Computed values

Task: estimate the DFT (r2SCAN) result for NaSrScMoO$_6$ (Pc).
Answer: magnetic moment 0.00 μB per atom

Task: estimate the DFT (r2SCAN) result for Y3Pd20Ge6 (Fm-3m).
Answer: magnetic moment 0.00 μB per atom

Task: estimate the DFT (r2SCAN) result for Er$_3$Zn$_4$Si$_4$ (C2/m) (remark: 4f moments left out).
Answer: magnetic moment 0.00 μB per atom

Task: estimate the r2SCAN+rVV10 result for the KLi$_3$In$_4$Te$_8$ (210) surface (P$\bar{4}$) (remark: perhaps lowered by a distortion).
Answer: specific surface energy 0.40 J m⁻²

Q: What does DFT (r2SCAN) give for CsGaS$_2$-mC16?
A: The average volume per atom is 31.6 Å^3/atom.
Experiment gives CsGaS2 (C2/c) a volume of 30.83 Å³/atom (diffraction).

Task: estimate the DFT (r2SCAN) result for Ag$_2$BeSiSe$_4$ (I$\bar{4}$).
Answer: G 19 GPa and elastic modulus (E) 52 GPa

Q: What does DFT (r2SCAN) give for the Sc$_2$Hf$_3$Pt$_3$Cu$_2$Sn$_5$ (11$\bar{1}$) surface (C2) (remark: may be polar)?
A: The specific surface energy is 1.82 J m⁻².

Q: What does DFT (r2SCAN) give for Na$_6$Mg$_3$Ge$_4$Se$_{12}$ (P2)?
A: The magnetic moment is 0.00 μB per atom.

Q: What does G0W0 from r2SCAN give for Tl$_3$HgCdTa$_3$O$_{14}$ (C2/c)?
A: The calculated electronic energy gap E$_g$ in the G0W0 approximation is 1.93 eV.

Task: estimate the DFT (r2SCAN) result for Pd$_5$Pb (P$\bar{3}$m1).
Answer: bulk modulus B 157 GPa

Q: What does DFT (r2SCAN) give for Ag$_2$Ga (P$\bar{6}$2m)?
A: The G is 28 GPa and the elastic modulus (E) is 76 GPa.

Q: What does DFT (r2SCAN) give for Sc$_5$As$_3$Se$_2$ (P$\bar{3}$m1)?
A: The ρ is 4.89 g cm⁻³, the E$_{hull}$ (compound itself excluded from the hull) is 27 meV atom⁻¹, the cohesive energy is 5.09 eV per atom and the total density of states (TDOS) at E$_F$ is 0.40 per eV per atom.

Q: What does DFT (r2SCAN) give for Ag3AsS4 (Pmn21)?
A: The magnetic moment is 0.00 μB per atom.

Task: estimate the DFT (r2SCAN) result for Hf3Si4AsTe (Amm2).
Answer: ρ 8.28 g cm⁻³, E$_{hull}$ (compound itself excluded from the hull) 5 meV atom⁻¹, cohesive energy 5.47 eV per atom and total density of states (TDOS) at E$_F$ 0.19 per eV per atom

Task: estimate the DFT (r2SCAN) result for Ir$_8$Pd$_3$Hg$_3$CdGa$_9$ (Pmm2).
Answer: average volume per atom 15.3 Å^3/atom

Q: What does r2SCAN+rVV10 give for Li$_2$MgF$_4$ (Fd$\bar{3}$m)?
A: The bulk modulus B is 74 GPa.

Q: What does DFT (r2SCAN) give for HfTi$_2$SnC$_2$Sb (P2$_1$/m)?
A: The average volume per atom is 16.4 Å^3/atom.

Q: What does r2SCAN+U give for PbCu3O4 (Pm-3n)?
A: The maximum magnetic moment on an individual atom is 0.49 Bohr magnetons, the μ$_{0M}$ is 0.00 T, the abs(P(E$_F$)) is 0.00 % and the energy by which FM order is favored over the best competing order is -7 meV per magnetic atom.

Q: What does DFT (r2SCAN) give for the YB$_4$ (201) surface (P4/mbm)?
A: The specific surface energy is 2.15 J m⁻².

Q: What does derived from HSE06, and from the study of self-trapping (r2SCAN+rVV10, with the carrier's self-interaction removed), with any spin-orbit correction give for K$_2$C$_2$O$_4$ (Pbam)?
A: The calculated E$_g$ (incl. any SOC shift) − STH level depth is 1.24 eV.

Task: estimate the DFT (r2SCAN) result for SrCaHo$_2$Sb$_2$Se$_2$ (I4/mmm) (face: (0 0 1)).
Answer: A({001})/A$_{total}$ from the Wulff construction 40 %

Task: estimate the r2SCAN+rVV10 result for NaMg$_2$GaTe$_4$ (Pc).
Answer: ρ 4.01 g cm⁻³, E$_{hull}$ (compound itself excluded from the hull) 44 meV atom⁻¹ and cohesive energy 3.05 eV per atom

Task: estimate the DFT (r2SCAN) result for the PtAlSi (201) surface (Cmce).
Answer: specific surface energy 1.54 J m⁻²

Task: estimate the r2SCAN+rVV10, against HSE06's band edges result for H in an interstitial position in BeGaAsTe (R3m).
Answer: donor level below the CBM 0.86 eV, acceptor level position above E$_v$ 0.88 eV, deepest defect transition level, from the nearer of the VBM and CBM 0.86 eV and E$_f$(H_i⁺, E$_F$ = E$_{VBM}$) 1.22 eV